First-principles data

Q: What does HSE06 give for Ag2 Mg1 S4 Si1 (space group I-4)?
A: The calculated electronic band gap is 3.01 eV.

Q: What does HSE06@PBE give for Mg3CdTe4 (space group P-43m) (+3.38% shear strain between [001] and [110])?
A: The calculated electronic band gap is 2.40 eV.
In experiments on Mg3CdTe4 (alloy, F-43m), the band gap is 2.8 eV (film).

Q: What does LDA give for Co2 S4 Zn1 (space group Fd-3m) (biaxially strained by -1.2% in the (110) plane)?
A: The calculated electronic band gap is 0.46 eV.

Q: What does PBE give for Au1 Fe1 V6 (space group Pm-3)?
A: The calculated electronic band gap is 0.00 eV.

Q: What does PBEsol give for rocksalt SnSe (uniaxially strained by -1.5% along [001])?
A: The calculated electronic band gap is 0.00 eV.
Experiment gives unstrained SnSe (phase not stated) a band gap of 0.9 eV (indirect, bulk).

Q: What does RPBE give for Cd1 Hg1 Se2 (space group P3m1) (uniaxially strained by +1.5% along [1-100])?
A: The calculated electronic band gap is 0.00 eV.

Task: estimate the HSE06@PBE result for cubic Na2MoO4 ((001)-plane biaxial strain: +2%, cell clamped out of plane).
Answer: calculated electronic band gap 6.29 eV
As measured, unstrained Na2MoO4 (Fd-3m) has an optical gap of 4.57 eV (absorption edge from [F(R)hv]^2 plot, UV-Vis diffuse reflectance).

Q: What does PBEsol give for PbAl2HfO6 (space group I-42m) (at 10 GPa)?
A: The calculated electronic band gap is 2.19 eV.